Calculated properties

In the lab, CsSmCdSe3 (Cmcm) shows a = 4.3, b = 15.779, c = 11.201 Å (153 K, diffraction, on the paper's own axes).
Task: estimate the vdW-DF2 result for CsSmCdSe3 (space group #63).
Answer: a 4.469 angstrom, lattice constant b 16.338 angstrom and length of lattice vector c 11.639 angstrom

Experiment gives LiMgPO4 (Pnma) a = 10.147, b = 5.909, c = 4.692 Å (diffraction, on the paper's own axes).
Task: estimate the PBE+D3 result for LiMgPO4 (space group Pnma).
Answer: a 10.127 angstrom, lattice constant b 5.895 angstrom and length of lattice vector c 4.685 angstrom

In the lab, Nb3Sn (Pm-3n) shows a = 5.29 Å.
Task: estimate the vdW-DF2 result for A15 Nb3Sn.
Answer: a 5.430 angstrom

When TbN (Fm-3m) is measured, a = 4.933 Å (diffraction).
Task: estimate the AM05 result for TbN (space group #225).
Answer: a 4.888 angstrom

When LaOBr (P4/nmm) is measured, a = 4.159, c = 7.392 Å (diffraction).
Q: What does PBEsol give for LaOBr (space group #129)?
A: The a is 4.110 angstrom and the length of lattice vector c is 7.343 angstrom.

Q: What does BLYP give for Cs3Nb2AsSe11 (space group Cc)?
A: The a is 16.297 angstrom, the lattice constant b is 15.073 angstrom, the length of lattice vector c is 10.853 angstrom and the β is 96.25 deg.

Task: estimate the LDA result for W5B21 (space group #176).
Answer: a 8.896 angstrom and length of lattice vector c 6.276 angstrom

As measured, LaB6 (Pm-3m) has a = 4.156 Å (cubic hexaboride).
Q: What does r2SCAN+D4 give for LaB6 (space group Pm-3m)?
A: The a is 4.140 angstrom.

Q: What does PBE give for α-FeP4?
A: The a is 4.624 angstrom, the lattice constant b is 13.696 angstrom, the length of lattice vector c is 7.023 angstrom and the β is 101.46 deg.

Measurements on Ba2YCu3O7 (Pmmm) find a = 3.82, b = 3.88, c = 11.662 Å (diffraction, on the paper's own axes).
Q: What does vdW-DF3-opt2 give for YBCO (Ba2YCu3O7)?
A: The a is 3.806 angstrom, the lattice constant b is 3.895 angstrom and the length of lattice vector c is 11.593 angstrom.

When RbSc(SeO3)2 (P63mc) is measured, a = 5.593, c = 12.233 Å (298 K, diffraction).
Q: What does PBEsol give for RbSc(SeO3)2 (space group #186)?
A: The a is 5.616 angstrom and the length of lattice vector c is 12.132 angstrom.

As measured, BaTm2CuO5 (Pnma) has a = 12.101, b = 5.628, c = 7.079 Å (diffraction, on the paper's own axes).
Task: estimate the RPBE result for green phase BaTm2CuO5.
Answer: a 12.217 angstrom, lattice constant b 5.694 angstrom and length of lattice vector c 7.251 angstrom

In experiments on GaN (F-43m), a = 4.5 Å (cubic).
Q: What does r2SCAN-L give for zinc-blende GaN (space group F-43m)?
A: The a is 4.521 angstrom.

As measured, NiTa2O6 (P42/mnm) has a = 4.71, c = 9.12 Å (tetragonal, FeTa2O6 type).
Task: estimate the LAK result for NiTa2O6 (space group #136).
Answer: a 4.755 angstrom and length of lattice vector c 9.187 angstrom

Experimentally, BiSbO4 (C2/c) has b = 4.889 Å (powder XRD, on the paper's own axes).
Task: estimate the r2SCAN+rVV10 result for kyawthuite (BiSbO4).
Answer: a 12.012 angstrom, lattice constant b 4.904 angstrom, length of lattice vector c 5.456 angstrom and β 105.82 deg

Experimentally, Th3Si2 (P4/mbm) has a = 7.835, c = 4.154 Å (diffraction).
Task: estimate the PBE0 result for Th3Si2 (space group #127).
Answer: a 7.874 angstrom and length of lattice vector c 4.131 angstrom

Q: What does r²SCAN give for ordered In0.5Al0.5P (space group #122)?
A: The a is 5.691 angstrom and the length of lattice vector c is 11.327 angstrom.

In experiments on Cr3C2 (Pnma), a = 5.54, b = 2.833, c = 11.494 Å (diffraction, on the paper's own axes).
Task: estimate the RPBE result for orthorhombic Cr3C2.
Answer: a 5.512 angstrom, lattice constant b 2.803 angstrom and length of lattice vector c 11.530 angstrom

When OsAs2 (Pnnm) is measured, a = 5.406, b = 6.175, c = 2.994 Å (298 K, diffraction, on the paper's own axes).
Q: What does r2SCAN0 give for marcasite-type OsAs2?
A: The a is 5.379 angstrom, the lattice constant b is 6.169 angstrom and the length of lattice vector c is 3.007 angstrom.

Experiment gives Fe2Ge3 (P-4c2) a = 5.585, c = 8.94 Å.
Q: What does PBEsol give for Fe2Ge3 (space group #116)?
A: The a is 5.467 angstrom and the length of lattice vector c is 8.848 angstrom.

In experiments on Sn2S3 (Pnma), a = 8.878, b = 3.751, c = 14.02 Å (diffraction, on the paper's own axes).
Task: estimate the HSE06 result for ottemannite Sn2S3.
Answer: a 9.245 angstrom, lattice constant b 3.745 angstrom and length of lattice vector c 14.613 angstrom

As measured, Rb3Sb2Br9 (P-3m1) has a = 7.939, c = 9.718 Å (diffraction).
Task: estimate the vdW-DF-cx result for Rb3Sb2Br9 (space group #164).
Answer: a 7.778 angstrom and length of lattice vector c 9.626 angstrom

In experiments on AuSn (P63/mmc), a = 4.32, c = 5.52 Å (NiAs type).
Q: What does PBEsol give for NiAs-type AuSn?
A: The a is 4.331 angstrom and the length of lattice vector c is 5.557 angstrom.

As measured, ZnCr2O4 (Fd-3m) has a = 8.332 Å (cubic spinel, single crystal, 300 K, X-ray diffraction).
Task: estimate the LAK result for zincochromite (ZnCr2O4).
Answer: a 8.409 angstrom